1T-SnS2: calculated and measured properties

Band gap: calculated: PBE0 2.82 eV; GW (G0W0@PBEsol) 1.95 eV; evGW0 2.69 eV; GW (G0W0@r2SCAN) 2.58 eV; PBEsol0 2.59 eV; GGA-PBEsol 1.13 eV; evGW0, on the r2SCAN+rVV10 structure 2.69 eV; GGA-PBE 1.20 eV; PBEsol+D3(BJ) 1.04 eV; HSE06 with spin-orbit coupling, on the r2SCAN+rVV10 structure 2.32 eV; LAK 1.90 eV; r²SCAN 1.54 eV; GW (G0W0@PBE) 2.05 eV; GW (G0W0@LDA) 2.11 eV | lab: 2.28 eV (single crystal, p-type, halogen-free vapor transport, 5% excess sulfur); 2.2 eV (n-type); 2.25 eV (2H polytype, hexagonal layered, single crystal, 300 K, FTIR optical absorption); 2.1 eV (berndtite)
C33: calculated: rVV10 33.3 GPa; PET-OMAD-S+D3(BJ) (machine-learned potential) 39.42 GPa; PET-OMat-S+D3(BJ) (machine-learned potential) 30.99 GPa; PBE0 2.7 GPa; MACE-MPA-0+D3(BJ) (machine-learned potential) 38.41 GPa; r²SCAN 12.5 GPa; vdW-DF2 24.3 GPa; LDA 34.53 GPa; GGA-PBEsol 11.2 GPa; r2SCAN+D4 25.5 GPa; r2SCAN+D3 28.8 GPa; r2SCANh 12.1 GPa; vdW-DF-C09 37.13 GPa; PET-MAD-S 1.6+D3(BJ) (machine-learned potential) 36.39 GPa | lab: 39 GPa (2H (also labelled 1T), trigonal berndtite, single crystal, 295 K, rho*v_L^2 from time-domain Brillouin scattering velocity)
Electronic dielectric constant: calculated: r2SCAN0 5.47; GGA-PBEsol 7.45; LDA 8.829; PBE0 5.18; PBE+D3 8.12; r2SCAN+rVV10 and r2SCAN 6.72; r2SCAN+rVV10 with independent particles and r2SCAN+rVV10's gap, on the r2SCAN+rVV10 structure 7.57; r2SCAN+rVV10 with independent particles and HSE06's gap, on the r2SCAN+rVV10 structure 6.98; r²SCAN 6.72; r2SCAN+rVV10 with independent particles and r2SCAN+rVV10's gap 7.57; r2SCAN, on the r2SCAN+rVV10 structure 6.72; HSE06 5.27; r2SCAN+rVV10 with independent particles and HSE06's gap 6.98; GGA-PBE 5.85 | lab: 7.6 (in the basal plane, infrared reflectivity); 5.7 (along c, infrared reflectivity)